Simulation summary

* rhombohedral ordered Hf0.4Ti0.6O2 (R-3m), at 15 GPa: SevenNet-l3i5+D3(BJ) (machine-learned potential) atomic volume 9.4 Å³ per atom
* monoclinic SnHfPb2O6 (C2/m): SevenNet-0+D3(BJ) (machine-learned potential) Voigt–Reuss–Hill shear modulus 69.10 GPa, E_VRH 181.3 GPa, Poisson's ratio (Voigt–Reuss–Hill average) 0.312, aggregate compressional wave velocity V_P 5.101 km s⁻¹, shear sound speed (polycrystalline) 2.667 km s⁻¹, Θ_D (elastic) 370.3 K
* Ba2CoCuO6 (P-3m1), -3% uniaxial strain along [0001]: PBEsol theoretical band gap 0.00 eV
* tetragonal Ni2SrAs2 (I4/mmm): r2SCAN density of states within about 0.2 eV of the Fermi energy 0.614 states/eV per atom
* monoclinic TiSSe (C2/m): optB86b-vdW density of states within about 0.2 eV of the Fermi energy 0.223 states/eV per atom
* Ti2IrCo2Al (Amm2), +1.5% biaxial strain in the (100) plane, other dimensions held: vdW-DF-cx density of states within about 0.2 eV of the Fermi energy 0.769 states/eV per atom, total energy per atom referenced to zero strain 7.336 meV per atom, average in-plane normal stress (+ tensile, − compressive) 5.770 GPa
* orthorhombic FeMnF4 (Cmmm): PBEsol lattice parameter a 6.805 angstrom, b lattice parameter 6.869 angstrom, c-axis lattice parameter 3.174 angstrom, crystallographic density D_x 4.180 g cm⁻³, avg. NN distance r_NN 2.044 angstrom
* trigonal Cu2AuI3 (P3m1), +2.4% uniaxial strain along [11-20], other dimensions held: PBE+D4 hole effective mass (harmonic mean over directions) 0.312 mₑ, total energy per atom referenced to zero strain 2.909 meV per atom, stress along the uniaxial loading direction (positive for tension) 1.237 GPa
* rhombohedral PbGe4STe4 (R3m): r2SCAN electron effective mass 0.24 mₑ
* trigonal GeSSe (P3m1), -1% uniaxial strain along [11-20]: LDA density of states within about 0.2 eV of the Fermi energy 0.209 states/eV per atom, total energy per atom referenced to zero strain 0.658 meV per atom, stress along the uniaxial loading direction (positive for tension) -1.096 GPa
* HfTi3N4 (Cmmm): PBEsol (remark: doubtful: it includes the strain energy of another functional's geometry) ΔE_f -1.93 eV atom⁻¹
* monoclinic ordered Zr0.5Ti0.5O2 (C2/m): HSE06 theoretical band gap 4.34 eV [experimental value: Zr0.5Ti0.5O2 (alloy, Pbcn): band gap 3.65 eV (diffuse reflectance at room temperature)]
* trigonal AlGaBP3 (P3m1): PET-MAD-S 1.6 (machine-learned potential) compression modulus 97 GPa
* tetragonal MoO2 (P42/mnm), on the lattice of PbO2: r2SCAN density of states within about 0.2 eV of the Fermi energy 0.227 states/eV per atom, spin polarization near the Fermi level 100 %, largest on-site spin moment 1.974 μ_B
* orthorhombic Al3PAs2 (Imm2): PBEsol ΔE_f -0.48 eV atom⁻¹
* orthorhombic CuY2KS4 (Cmcm), +0.5% biaxial strain in the (001) plane: PBEsol electron effective mass 0.73 mₑ
* monoclinic SnO2 (C2): PBEsol average of the 4 shortest interatomic distances from the Sn site 1.947 angstrom
* tetragonal VCaSrO4 (I4mm), -0.8% uniaxial strain along [001]: SevenNet-0 (machine-learned potential) atomic volume 13.0 Å³ per atom
* monoclinic Cu3NaS2 (C2/m): HSE03 theoretical min. direct gap 1.270 eV
* orthorhombic GaPO4 (C2221), +0.8% uniaxial strain along [010]: B3LYP theoretical min. direct gap 6.739 eV [experimental value: unstrained GaPO4 (P3121): band gap 7.1 eV]
* KSn2PCl6 (P4/mmm): PBE density of states within about 0.2 eV of the Fermi energy 1.505 states/eV per atom
* trigonal NbTi2N3 (P-3m1), -1.5% biaxial strain in the (0001) plane: PBE atomic volume 9.8 Å³ per atom
* Pb7GeO8 (Cm): rev-vdW-DF2 ΔE_f -1.21 eV atom⁻¹
* monoclinic PbGe3S4 (Cm): PBEsol crystallographic density D_x 5.439 g cm⁻³, avg. NN distance r_NN 2.441 angstrom, lattice parameter a 11.45 angstrom, b lattice parameter 7.678 angstrom, c-axis lattice parameter 4.047 angstrom, conventional unit cell angle β 108.2 degrees
* tetragonal ZrGeO4 (P-4m2): LDA ΔE_f -2.68 eV atom⁻¹
* rhombohedral InScO3 (R3c), -1% biaxial strain in the (10-10) plane: MACE-MPA-0 (machine-learned potential) (remark: without LO-TO splitting) top zone-centre optical mode 615 cm⁻¹
* orthorhombic VLaLiAs2 (Pmmm), spins ferromagnetic: PBEsol lattice parameter a 4.044 angstrom, b lattice parameter 4.112 angstrom, c-axis lattice parameter 5.725 angstrom, crystallographic density D_x 6.045 g cm⁻³, avg. NN distance r_NN 2.664 angstrom
* In2Ga3Al3N8 (Pm), +3.38% shear strain between [001] and [010]: MACE-MPA-0 (machine-learned potential) total energy per atom referenced to zero strain 2.963 meV per atom, shear component of the stress tensor 2.275 GPa
* orthorhombic ordered Hf0.5Zr0.5O2 (Cmmm), at 4 GPa: HSE06@PBE theoretical band gap 5.73 eV
* Sn3Si2 (Cm), -1% biaxial strain in the (001) plane: SevenNet-0 (machine-learned potential) total energy per atom referenced to zero strain 1.136 meV per atom, average in-plane normal stress (+ tensile, − compressive) -0.622 GPa
* orthorhombic ordered W0.5Mo0.5Se2 (Pmmn), -1% uniaxial strain along [010]: GFN1-xTB (tight binding) total energy per atom referenced to zero strain 0.460 meV per atom, stress along the uniaxial loading direction (positive for tension) -0.794 GPa
* orthorhombic ordered Rb0.5Li0.5TaO3 (Amm2), -3% biaxial strain in the (001) plane: revPBE electron effective mass 0.55 mₑ